Simulation summary

We ran r2SCAN on a thin (100)-oriented layer of AlCuAg (about 8 Å thick, with Ni for the outermost Ag) and found that its calculated VBM–CBM gap is 0.00 eV. When neutral Si_Ge in NiCoGeSi (Pmn2_1) (32-atom cell) is calculated with PBEsol, the DOS near E_F (about ±0.4 eV) is 0.375 states/eV per atom. When a neutral Li vacancy in ferroelectric LiTaO3 (R3c) (40-atom cell, from the pure elements) is calculated with r2SCAN (remark: doubtful: it includes the strain energy of another functional's geometry), the defect formation enthalpy ΔH_f is 5.60 eV. When CdO (Fm-3m) is calculated with PBEsol, the bulk modulus B_0 is 146 GPa. Experiment gives CdO (Fm-3m) a bulk modulus of 148 GPa (monteponite, 298 K, isothermal, K' fixed at 4). We ran r2SCAN on the (010) surface of WNb (Cmmm) (9.1 Å film) and found that its DOS near E_F (about ±0.2 eV) is 0.788 states/eV per atom. When C14 Mg2Sr is calculated with PBEsol+D3(BJ), the DOS near E_F (about ±0.4 eV) is 0.776 states/eV per atom. We ran revPBE on Fe3NiB2 (Fmm2) (remark: doubtful: it includes the strain energy of another functional's geometry) and found that its E_form is -0.23 eV/atom. When NiFeAs4 (R-3m) is calculated with RPBE, the calculated VBM–CBM gap is 0.00 eV. When a sheet of W2MoS6 (Cm) (2 layers) is calculated with PBE+D3(BJ) (remark: doubtful), the electron affinity χ is 3.93 eV. When Au2AlSn (P-6m2) is calculated with SevenNet-0 (machine-learned potential) (remark: doubtful: it relaxed to a cell whose proportions differ from the given one's by over 8%), the E_form is -0.28 eV/atom. When a 2D form of BiSbS3 (R3m) (1 layer) is calculated with LDA (remark: doubtful), the ionization potential is 6.28 eV. When the (001) surface of rock-salt NaBr (Fm-3m) (9.1 Å film) is calculated with HSE06@PBE, the electron affinity χ is 1.95 eV. In the lab, NaBr (Fm-3m) shows an electron affinity of 0.4 eV (experimental parameter quoted from the review by Poole et al.). When Ru2ZrHfSb2(11-20) (R3m) (8.8 Å film) is calculated with PBE, the vacuum work function is 3.70 eV. When SnGeCSi2 (Cm) is calculated with LDA (remark: doubtful: it includes the strain energy of another functional's geometry), the ΔE_mix vs. Cm SnGe2Si2 and Cm SnC2Si2 is 85.47 meV atom⁻¹. We ran LDA on FeNi(10-10) (R-3m) (5.8 Å film) and found that its calculated VBM–CBM gap is 0.00 eV. When HfTiO4 (I-4m2) is calculated with r2SCAN, the calculated direct gap E_g,dir is 2.949 eV. When Ru6NbTaTi4 (Amm2) is calculated with optB88-vdW (remark: doubtful: it includes the strain energy of another functional's geometry), the ΔE_mix vs. Cmmm Ti2TaRu3 and Cmmm Ti2NbRu3 is -0.424 meV atom⁻¹. When a thin (100)-oriented layer of TiSi (about 7 Å thick, with Zr for the outermost Ti) is calculated with PBEsol, the calculated VBM–CBM gap is 0.00 eV. When α-Ta2C(10-10) (P-3m1) (13.4 Å film) is calculated with rev-vdW-DF2, the DOS near E_F (about ±0.2 eV) is 0.638 states/eV per atom. We ran r2SCAN+rVV10 on a 2D form of CdI2-type FeBr2 (P-3m1) (2 layers) and found that its cleaving energy is 0.24 J/m^2. When AgW2 (Fmmm) is calculated with LDA, the DOS near E_F (about ±0.2 eV) is 0.670 states/eV per atom and the mean Fermi velocity ⟨v_F⟩ is 5.379 10⁵ m/s. When AlWN2(11-20) (P3m1) (5.9 Å film) is calculated with PBEsol, the ionization potential is 3.89 eV. When neutral v_Ca in BiCa6SiN2 (Fm-3m) (40-atom cell) is calculated with PBEsol, the DOS near E_F (about ±0.4 eV) is 0.603 states/eV per atom. We ran RPBE on Zr4HfN5 (Immm) and found that its DOS near E_F (about ±0.4 eV) is 0.324 states/eV per atom.